First-principles data

| compound | space group | case | method | remark | calculated band gap E_g [eV] | measured |
|---|---|---|---|---|---|---|
| In₂GaAlAs₄ (indium gallium aluminum arsenide) | #82 | - | HSE06 | - | 1.20 | - |
| InGaP2 | P3m1 | at 1 GPa | GW (G0W0 from PBE) | - | 1.34 | Ga0.5In0.5P (alloy, F-43m) at ambient pressure: band gap 1.9 eV (298 K, direct, random alloy (disordered Ga/In)) |
| intermetallic V₂TaSn | #63 | lattice parameters set to Ti₂TaSn values | HISS | - | 0.00 | - |
| rock-salt GaTe | Fm-3m | +2.25% biaxial strain in the (001) plane | optB88-vdW | - | 0.00 | unstrained GaTe (monoclinic, C2/m): band gap 1.7 eV |
| K₃GeSe₃ | #12 | - | r2SCAN0 | - | 3.70 | - |
| intermetallic NbCu | #194 | - | HISS | - | 0.00 | - |
| KCoO₂ (potassium cobalt oxide) | #129 | (001) plane strained biaxially by +1% | PBEsol | not the ground state; doubtful: the gap is so narrow that the bands may be crossed or inverted | 0.06 | - |
| InGaAl₂N₃Sb | #6 | lattice parameters set to InGaAl₂N₃As values | HSE06 | - | 0.00 | - |
| alpha-vanadium pentoxide | - | +3% axial strain in the [010] direction | evGW0@r2SCAN | - | 3.95 | unstrained V2O5 (Pmmn): band gap 2.17 eV |
| M-yttrium tantalate | #15 | 3 GPa | DSH | - | 6.84 | YTaO4 (C2/c) at ambient pressure: band gap 5.0 eV (transmittance) |
| intermetallic Cd₃Pt₄Li | #139 | lattice parameters set to Cd₃Pt₄In values | HSE06 | - | 0.00 | - |
| Mg2HgZnS4 | P3m1 | - | DD-PBE0 | - | 2.48 | - |
| Be₃HgTe₄ (beryllium mercury telluride) | #215 | (110) plane strained biaxially by -1.5% | r2SCAN | - | 1.20 | - |
| BaFeO3 | Pm-3m | - | PBEsol+SOC | - | 0.00 | - |
| intermetallic Zr₂Ag₃ | #129 | (100) plane strained biaxially by +1% | mBEEF | - | 0.00 | - |
| CdZn3Te4 | P-4m2 | +1.6% biaxial strain in the (001) plane, other dimensions held | CAM-B3LYP | - | 4.20 | - |
| Al₇P₂As₃Sb₂ | #160 | - | optB88-vdW | - | 0.53 | - |
| Li3YSc2S3Te3 | P31m | -0.8% biaxial strain in the (10-10) plane | LDA | - | 1.05 | - |
| zinc sulfide (ZnS) | #156 | - | HSE06 | - | 3.42 | ZnS (phase not stated): band gap 3.68 eV (300 K) |
| Sc2SnGeO7 | Cm | - | RS-DDH | - | 6.33 | - |
| intermetallic RhPdZnAl | #99 | 6 GPa | N12 | - | 0.00 | - |
| ZrTiTa₂Si₂ (zirconium titanium tantalum silicide) | #99 | - | optB88-vdW | - | 0.00 | - |
| GaB₂NP₂ | #156 | - | HSE06 | - | 1.99 | - |
| Sc6GaN7 | R-3 | - | PBEsol | - | 0.31 | - |
| intermetallic SrMg₄Sc | #216 | +2.4% strain along [110], no Poisson relaxation | HSE06 | - | 0.00 | - |
| Cs₂PbClI₃Br₂ | #42 | - | BLYP | - | 0.00 | - |
| C₅H₃ClN₂O₂ | #1 | 2 GPa | DSH | - | 4.85 | - |
| Al₆Si₅ (aluminum silicide) | #167 | biaxially strained by -2.4% in the (0001) plane, cell otherwise fixed | WC | - | 0.34 | - |
| Ti3Cu4Ge2 | P-62m | - | HSE06 | - | 0.00 | - |
| Mg2ZrS3O | Cm | - | HSE06 | - | 3.07 | - |
| intermetallic SrCa₂LaNi | #123 | (100) plane strained biaxially by -2.25% | HSE06 | - | 0.00 | - |
| KRbO₂ (potassium rubidium oxide) | #44 | - | r2SCAN | - | 2.45 | - |